Simulation summary

crystal	symmetry	method	formation energy [eV per atom]	experiment
SrAu2SiSe4	No. 23	r²SCAN+rVV10	-0.78	-
CaGdPd4In2	No. 187	r²SCAN	-0.78	-
rhombohedral holmium oxide fluoride	-	r²SCAN	-4.28	formation enthalpy = -1220 kJ/mol, or -4.21 eV/atom (powder, 298 K, oxide melt drop solution calorimetry)
CsScSnBr6	No. 149	r²SCAN+rVV10	-1.58	-